With GGA-PBEsol, we obtain for HfCrPd6 (P4/mmm) a net magnetic moment μ of 0.35 μB/atom.
Calculations on HfZrCo2Pt2Zn2 (P-4m2) with PBEsol+SOC yield a density of electronic states g(E) within roughly 0.2 eV on either side of the Fermi level of 0.467 states/eV per atom, a largest single-site spin moment (m_max) of 0.903 μB and a magnitude of the largest atomic orbital magnetic moment of 0.033 μB.
Calculations on MgGa2SSe3 (P1) with HSE06 hybrid DFT yield a calculated band gap of 3.09 eV.
Calculations on Pb5SO8 (P21/c) with r2SCAN meta-GGA yield a mean atomic volume of 18.0 Å3/atom. Measurements on it find a volume of 17.52 Å³/atom (diffraction).
With GGA-PBEsol, we obtain for Sr3SnH2 (Cmcm) a formation energy per atom of -0.63 eV/atom.
With r2SCAN meta-GGA, we obtain for CoPdS2 (P-6m2) a formation energy per atom of -0.20 eV/atom.
Calculations on MnFe3PtNi (Pmm2) with HSE06 hybrid DFT yield a density of electronic states g(E) within roughly 0.2 eV on either side of the Fermi level of 0.292 states/eV per atom, a spin polarisation near the Fermi level of -33.18 % and a largest single-site spin moment (m_max) of 3.707 μB.
With r2SCAN-L, we obtain for TaPt2Ni (I4/mmm) a mean atomic volume of 14.7 Å3/atom.
Calculations on MgSbTe2Br (C2/m) with r2SCAN meta-GGA yield a hole eff. mass (directional harmonic avg.) of 0.526 m₀, a shear modulus (VRH average) of 14.62 GPa, a Hill-averaged Young's modulus of 35.96 GPa, a Poisson's ratio νH in the Hill approximation of 0.230 and a longitudinal sound velocity vl (polycrystalline) of 2.897 km s⁻¹.
With GLLB-SC, we obtain for Sr3Sb2O8 (R-3m) (under biaxial strain of +2% in the (0001) plane, other dimensions fixed) a calculated band gap of 5.51 eV.
Calculations on MoMnCrO6 (P312) with GGA-PBEsol (remark: not the ground state) yield a net magnetic moment μ of 0.57 μB/atom.
With AM05, we obtain for LaCuO3 (R-3c) (+0.5% biaxial strain in the (0001) plane) a density of electronic states g(E) within roughly 0.2 eV on either side of the Fermi level of 0.286 states/eV per atom.
With sX-LDA, we obtain for La2NBi (P4/nmm) a calculated band gap of 0.00 eV.
With r2SCAN meta-GGA, we obtain for BAl6P2As5 (Imm2) (+1% biaxial strain in the (001) plane, other dimensions held) a hole eff. mass (directional harmonic avg.) of 0.313 m₀, a strain energy of 2.419 meV/atom and an average in-plane normal stress (+ tensile, − compressive) of 1.820 GPa.
With r2SCAN+rVV10, we obtain for ZnPbGe4N2 (P-6m2) a density of electronic states g(E) within roughly 0.2 eV on either side of the Fermi level of 0.365 states/eV per atom.
Calculations on Co4Ga3Al (R-3m) (at 6 GPa) with r2SCAN meta-GGA yield a calculated band gap of 0.00 eV.